Calculated properties

- η-manganese(II) nitride: r2SCAN+rVV10 calculated band gap 0.00 eV
- Mn$_2$Ir$_3$Al$_2$ (I4/mmm): DFT (r2SCAN) calculated band gap 0.00 eV
- zinc telluride (R3m): HSE06+D3 mean atomic volume 27.5 Å3/atom [lab value: ZnTe (F-43m): volume = 28.08 Å³/atom (diffraction)]
- LaMnSnO$_5$ (Pc): r2SCAN+U net magnetic moment μ 0.50 Bohr magnetons per atom